Calculated properties

Mn4Nb2O9 (space group P-3c1); PBE0; calculated band gap 4.4 eV
Nowotny–Juza CdLiP, geometry: r2SCAN; r2SCANh; calculated band gap 1.6 eV; vs measured: band gap = 1.3 eV (half-Heusler)
ZnErCsSe3 (space group No. 63), cell and ions relaxed in r2SCAN+rVV10; CAM-B3LYP (remark: 4f levels left out); calculated band gap 5.8 eV; vs measured: optical gap = 2.56 eV (for the face normal to the 10.9 Å axis, at an unstated temperature, by optical absorption, on a single crystal)
VMoO5 (space group P4/n), on the r2SCAN+U+rVV10 structure; CAM-B3LYP; calculated band gap 6.5 eV; vs measured: optical gap = 0.9 eV (direct allowed plot, lower of two edges, photoacoustic spectroscopy)
Bi12SiO20 (space group No. 197), geometry: r2SCAN; G0W0@r2SCAN, plus r2SCAN's shift by spin-orbit coupling; calculated band gap 3.5 eV; vs measured: band gap = 3.4 eV (80 K, photocurrent excitation)
Mg3Al2Si3O12 (space group Ia-3d); HSE06; calculated band gap 7.1 eV; vs measured: band gap = 8.7 eV (pyrope, 300 K, normal-incidence specular reflectance)
chalcopyrite FeCuS2, geometry: r2SCAN; r2SCAN0; calculated band gap 2.6 eV; vs measured: band gap = 0.53 eV
Al2Fe3Si3O12 (space group No. 230); r2SCAN0; calculated band gap 5.2 eV
NaCl-type NdN; r2SCANh (remark: 4f levels left out); calculated band gap 0.6 eV
InYBa2Te5 (space group No. 36); HSE06, corrected for spin-orbit coupling; calculated band gap 1.2 eV; vs measured: band gap = 1.36 eV (powder, diffuse reflectance)
orthorhombic FeGdO3; LAK; calculated band gap 2.1 eV; vs measured: band gap = 2.21 eV (powder, UV-vis absorption)
rock-salt KI, cell and ions relaxed in r2SCAN+rVV10; HSE06, changed by as much as spin-orbit coupling changes the semilocal one; calculated band gap 4.7 eV; vs measured: band gap = 6.34 eV (rock salt, mostly low-temperature values)
NaSmP2S6 (space group P21/c); vdW-DF3-opt2 (remark: 4f levels left out); calculated band gap 2.7 eV
chalcopyrite InAgTe2; r2SCAN; calculated band gap 0.5 eV; vs measured: band gap = 0.96 eV
MnLiPO4 (space group No. 62); r2SCAN0; calculated band gap 6.7 eV
thenardite (Na2SO4) (space group Fddd); RPBE; calculated band gap 4.9 eV
Pb4B2O10S (space group No. 14); PBE; calculated band gap 3.0 eV; vs measured: band gap = 4.03 eV (monoclinic)
Li2CdGeS4 (space group Pmn21); B3LYP; calculated band gap 3.6 eV; vs measured: band gap = 3.15 eV
cubic TiBaO3; PBE0; calculated band gap 4.0 eV; vs measured: band gap = 3.41 eV (thermal gap from high-temperature equilibrium conductivity (above 600 C), conductivity minimum vs PO2)
tetragonal PtS; HSE06; calculated band gap 1.7 eV; vs measured: optical gap = 0.8 eV (298 K)
AgPdI3O9 (space group No. 2), geometry: r2SCAN; an optimally tuned hybrid with spin-orbit coupling; calculated band gap 3.9 eV
double perovskite WMgBa2O6 (space group No. 225), geometry: r2SCAN; mBJ; calculated band gap 4.0 eV
alpha-TaBiO4, geometry: r2SCAN; HISS; calculated band gap 5.1 eV; vs measured: TaBiO4 (phase not stated): band gap = 2.7 eV
SnP2S6 (space group No. 146), cell and ions relaxed in r2SCAN+rVV10; CAM-B3LYP; calculated band gap 4.8 eV; vs measured: band gap = 2.3 eV (layered rhombohedral R3, single crystal, UV-Vis-NIR transmission)
monoclinic WO2 (space group P21/c); PBE0; calculated band gap 0.6 eV
celestine (SrSO4) (space group Pnma); r2SCAN; calculated band gap 7.0 eV
normal spinel Fe2ZnO4, cell and ions relaxed in r2SCAN+U; G0W0@r2SCAN+U with spin-orbit coupling; calculated band gap 3.1 eV; vs measured: band gap = 1.9 eV (approximate value)
zinc-blende BeTe, geometry: r2SCAN; r2SCANh; calculated band gap 2.8 eV; vs measured: band gap = 2.8 eV (zinc blende, 300 K, indirect, optical reflection)
MgCaSi (space group No. 62); r2SCAN+rVV10; calculated band gap 0.1 eV; vs measured: band gap = 0.26 eV (photoemission)
chalcopyrite LiInTe2 (space group I-42d), on the r2SCAN+rVV10 structure; B3LYP; calculated band gap 2.6 eV; vs measured: band gap = 1.5 eV (tetragonal, direct)
ZrTe3O8 (space group No. 206); HSE06+D3; calculated band gap 5.1 eV
Magnéli phase V5O9, cell and ions relaxed in r2SCAN+U; LAK; calculated band gap 0.0 eV; vs measured: band gap = 0.2 eV